DFT results

At the rev-vdW-DF2 level, Sc2Ge2Te5 [P-3m1] (+1% uniaxial strain along [1-100]) shows a volume of 29 Å³ per atom. According to revPBE, Ni3Cu3Sn2 [Pm, No. 6] (at 3 GPa) has a volume of 14 Å³ per atom. According to PBEsol, Si5Sn [R32] has a volume of 17 Å³ per atom. According to PBE, TlGaAlP3 [Imm2] has a volume of 23 Å³ per atom. At the GFN1-xTB (tight binding) level, tungsten (W) shows a volume of 17 Å³ per atom. Measurements on it find a volume of 15.85 Å³/atom (298 K, diffraction). At the revPBE level, CaF2-type cobalt disilicide (-0.5% (001) biaxial strain) shows a volume of 13 Å³ per atom. In experiments on unstrained CoSi2 (Fm-3m), the volume is 12.87 Å³/atom (diffraction). According to PBE, Ho2Ni12As7 [P-6, No. 174] has a volume of 14 Å³ per atom. According to PET-OMat-S (machine-learned potential), PbCu2 [I4/mmm] has a volume of 18 Å³ per atom. At the RPBE+D3 level, Ga2AlSbN2As2 [P3m1] shows a volume of 18 Å³ per atom. At the LDA level, ordered Sc0.5In0.5N [R-3m, No. 166] (uniaxial [0001] strain of -1.5%) shows a volume of 12 Å³ per atom. According to MACE-MPA-0 (machine-learned potential), Hf2ZrSiO8 [I-42m, No. 121] has a volume of 11 Å³ per atom. According to PET-MAD-S 1.6 (machine-learned potential), rutile-type silica has a volume of 8 Å³ per atom. Experiment gives it a volume of 7.75 Å³/atom (diffraction). At the PBEsol level, ZrMnSi [Pnma, No. 62] (spin-polarized, FM) shows a volume of 15 Å³ per atom. According to LDA, ordered Sn0.4Ge0.2Si0.4 [Imm2, No. 44] (uniaxial [100] strain of +2.4%) has a volume of 25 Å³ per atom. At the r2SCAN level, tellurium (Te) [Pm-3m, No. 221] shows a volume of 32 Å³ per atom. In experiments on Te (P3121), the volume is 34.00 Å³/atom (diffraction). At the PBEsol level, Na2GaBC2 [P-6m2] (remark: doubtful) shows a volume of 12 Å³ per atom. According to PBEsol, ordered MnS0.5Te0.5 [Pm, No. 6] has a volume of 22 Å³ per atom. At the r2SCAN level, simple cubic tin shows a volume of 28 Å³ per atom. In experiments on Sn (I41/amd), the volume is 27.06 Å³/atom (298 K, diffraction). At the LDA level, SnZn3O4 [C2/m] shows a volume of 11 Å³ per atom. At the PBE level, Ga3ScO6 [R3, No. 146] shows a volume of 11 Å³ per atom. According to PET-OMAD-S (machine-learned potential), tetragonal barium titanate [P4mm, No. 99] (at 4 GPa) has a volume of 12 Å³ per atom. In experiments on BaTiO3 (P4mm) at ambient pressure, the volume is 12.86 Å³/atom (diffraction). According to PBEsol, SnGeSiN4 [Pm, No. 6] has a volume of 13 Å³ per atom. At the PBEsol level, WMo5 [P2/m] (-0.5% uniaxial strain along [100]) shows a volume of 15 Å³ per atom. According to PBE+D3, Mg3Zn4O7 [R3m, No. 160] (R3m ordering, 43% unlike pairs) has a volume of 12 Å³ per atom.